{"formula": "Nb1 P1", "sg": "I41md", "xc": "WC", "remark": "without LO-TO splitting", "maximum zone-center phonon frequency (no LO-TO splitting) [cm^-1]": 392, "measured": "highest zone-centre phonon = 391 cm⁻¹ (single crystal, Raman at room temperature)"}
{"formula": "Al7 As5 P2", "sg": "R3m", "xc": "GGA-PBE", "remark": "without LO-TO splitting", "maximum zone-center phonon frequency (no LO-TO splitting) [cm^-1]": 440}